| compound | space group | case | method | remark | result | experimental value |
|---|---|---|---|---|---|---|
| Li6GeMoO8 | P2 | neutral Mo-on-Li antisite (site 5 of 6), 32-atom cell | DFT (PBE) | doubtful | maximum spin magnetic moment on a single atom 0.794 Bohr magnetons | - |
| trigonal NiCu2Al | P3m1 | - | EAM (force field) | without LO-TO splitting | highest phonon wavenumber at q = 0 (without LO–TO splitting) 299 cm-1 | - |
| tetragonal LaPd2Ge2 | I4/mmm | neutral La_Pd, 25-atom supercell, referenced to the pure elements | r2SCAN+D3(BJ) | doubtful: it includes the strain energy of another functional's geometry | E_form 1.28 eV | - |
| orthorhombic SnGeHf2O8 | Cmm2 | neutral V_Hf (site 2 of 2), 24-atom simulation cell | DFT (PBE) | doubtful | net spin magnetisation per cell 3.997 Bohr magnetons | - |
| Rh2O3(II)-type In2O3 | - | - | vdW-DF-cx | - | calculated VBM–CBM gap 0.77 eV | In2O3 (bixbyite, Ia-3): band gap = 2.7 eV (indirect, from optical absorption, approximate) |
| Ga | Cmce | neutral Ga vacancy, 32-atom cell | MS2 | - | electronic DOS in a window of about ±0.4 eV centered on the Fermi energy 0.315 states/eV per atom | - |
| trigonal InGaN2 | P3m1 | - | B3LYP | - | calculated maximum gap around the Fermi energy 1.827 eV; calculated occupied-unoccupied gap 1.827 eV | In0.5Ga0.5N (alloy, wurtzite, P63mc): band gap = 1.75 eV (film, 295 K, optical absorption) |
| La2MnGa6 | - | (111)-oriented film, approximately 10 Å thick, indexed in the ordered unit cell, with Ge on the outermost Ga sites | DFT (PBEsol) | - | electronic DOS in a window of about ±0.2 eV centered on the Fermi energy 0.350 states/eV per atom; spin polarization ratio near the Fermi energy 3.47 %; maximum spin magnetic moment on a single atom 2.910 Bohr magnetons | - |
| InGaSe2 | P63mc | - | PBE+D3(BJ) | - | average electron effective mass 0.08 mₑ | - |
| monoclinic Ga3Al2As2Sb3 | Cm | neutral V_Ga (next to 1 As and 3 Sb), 30-atom supercell, referenced to the pure elements | DFT (PBE) | doubtful: it includes the strain energy of another functional's geometry | E_form 1.54 eV | - |
| GeSiO4 | Pmn21 | (010) surface, 8.7 Å film | PBE+D3(BJ) | - | calculated VBM–CBM gap 3.22 eV | - |
| monoclinic TiTaGe2Si2 | C2 | - | PET-OMat-S (machine-learned potential) | - | compression modulus 145 GPa | - |
| CdAl2SnSb4 | Cm | - | DFT (PBEsol) | doubtful | modulus of rigidity (Hill average) 22.25 GPa; Young's modulus (Voigt–Reuss–Hill average) 57.66 GPa; Poisson's ratio (Voigt–Reuss–Hill average) 0.296; isotropic aggregate V_P 3.893 km/s; transverse elastic wave velocity in the polycrystal 2.097 km/s; θ_D^el 220.3 K | - |
| SnGeO4 | P21/c | (010) surface, 7.0 Å film | DFT (PBE) | - | electron affinity 6.31 eV | - |
| monoclinic FeCoNi | P2/m | - | MACE-MPA-0 (machine-learned potential) | - | modulus of rigidity (Hill average) 55.49 GPa; Young's modulus (Voigt–Reuss–Hill average) 150.4 GPa | FeCoNi (fcc, Fm-3m): shear modulus = 62.1 GPa, Young's modulus = 162.3 GPa (tensile test) |
| orthorhombic Si4C3Ge | Amm2 | neutral V_Si (next to 4 C), 48-atom simulation cell | DFT (r2SCAN) | - | mean radial displacement of the defect's first coordination shell (positive outward) 0.378 Å; maximum host-atom displacement 0.413 Å | - |
| tetragonal In3As2Sb | I-4m2 | (1 0 0) slab, slab thickness = 6.6 Å | PW91 | - | VBM depth below vacuum 4.63 eV | - |
| rhombohedral GeSi3 | R3m | (11-20) slab, film thickness: 3.9 Å, termination: H | DFT (PBE) | - | VBM depth below vacuum 5.04 eV | - |
| monoclinic SnSi3O8 | P2 | - | MACE-MPA-0 (machine-learned potential) | - | transverse elastic wave velocity in the polycrystal 5.397 km/s; θ_D^el 861.3 K | - |
| MgIn2Se4 | R-3m | sheet, 2 layers | PBE+D3(BJ) | - | average electron effective mass 0.12 mₑ | - |
| orthorhombic CoNiGeSi | Pmm2 | (1 1 0) slab, slab thickness = 6.7 Å | DFT (r2SCAN) | - | WF 4.75 eV | - |
| ScZrCo2In | Cmmm | - | DFT (LDA) | - | electronic DOS in a window of about ±0.4 eV centered on the Fermi energy 0.988 states/eV per atom | - |
| hexagonal CsInO2 | P63/mmc | (11-20) slab, slab thickness = 3.4 Å | LAK | - | VBM depth below vacuum 4.57 eV | - |
| NaBiS2 | - | (11-20)-oriented film, parent-cubic {110} orientation, thickness of about 8 Å, with replacement of the outermost bismuth by antimony | DFT (PBEsol) | - | VBM depth below vacuum 4.83 eV | - |